{"formula": "monoclinic ordered Sc0.25In0.25Al0.5N", "sg": "C2/m", "xc": "r2SCAN", "remark": "without LO-TO splitting", "highest Γ-point phonon frequency [1/cm]": 675}
{"formula": "Ruddlesden–Popper Sr4Ti3O10", "xc": "HSE06", "calculated Eg [eV]": 3.30, "experimental value": "Sr4Ti3O10 (I4/mmm): band gap 3.39 eV (film, 49.3 nm, in the basal plane, ellipsometry and reflectivity)"}
{"formula": "K5CuO2Te", "sg": "P4/mmm", "xc": "r2SCAN", "remark": "doubtful", "electron effective mass m* [m_0]": 0.72}
{"formula": "orthorhombic Hf2ZrGa3Al6", "sg": "Fmmm", "case": "at 6 GPa", "xc": "HSE06", "calculated Eg [eV]": 0.00}
{"formula": "Mg2InRu3Ir3Sn3", "sg": "Imm2", "xc": "SevenNet-l3i5 (machine-learned potential)", "E_f [eV atom⁻¹]": -0.18}
{"formula": "cubic Ba2CdSeO6", "sg": "Fm-3m", "xc": "PBEsol+D3(BJ)", "volume per atom [Å3/atom]": 13.2}
{"formula": "chalcostibite CuSbS2", "sg": "Pnma", "xc": "PBEsol", "remark": "without LO-TO splitting", "highest Γ-point phonon frequency [1/cm]": 342, "experimental value": "CuSbS2 (chalcostibite, Pnma): highest zone-centre phonon 335 cm⁻¹ (film, Raman)"}
{"formula": "orthorhombic AuAgIn3Sn", "sg": "Pmm2", "case": "at 3 GPa", "xc": "r2SCAN", "lowest zone-center optical phonon frequency (negative if imaginary) [1/cm]": 49.55}
{"formula": "Cs2NaLuF6", "sg": "Fm-3m", "xc": "HSE06", "volume per atom [Å3/atom]": 18.7}
{"formula": "rhombohedral FrYSe2", "sg": "R-3m", "case": "uniaxial strain ∥ [11-20]: +1.6%", "xc": "r²SCAN+SOC", "energy relative to the unstrained structure [meV/atom]": 1.438, "uniaxial stress (tension positive) [GPa]": 0.857}
{"formula": "tetragonal WTaNbRu3", "sg": "P4mm", "xc": "r²SCAN+rVV10", "E_f [eV atom⁻¹]": -0.13}
{"formula": "monoclinic GaAl4P2N3", "sg": "C2", "xc": "HSE06", "calculated Eg (direct) [eV]": 2.548}
{"formula": "rhombohedral HfNbCN", "sg": "R3m", "xc": "MACE-MPA-0 (machine-learned potential)", "E_f [eV atom⁻¹]": -1.15}
{"formula": "tetragonal Ba2HfS4", "sg": "I4/mmm", "xc": "PBEsol", "volume per atom [Å3/atom]": 26.6}
{"formula": "Ba4SrAu2S7O", "sg": "Cm", "case": "+3% biaxial strain in the (100) plane", "xc": "BLYP", "calculated Eg (direct) [eV]": 0.388}
{"formula": "tetragonal Ni8Sn", "sg": "I4/mmm", "xc": "r²SCAN+rVV10", "volume per atom [Å3/atom]": 11.3}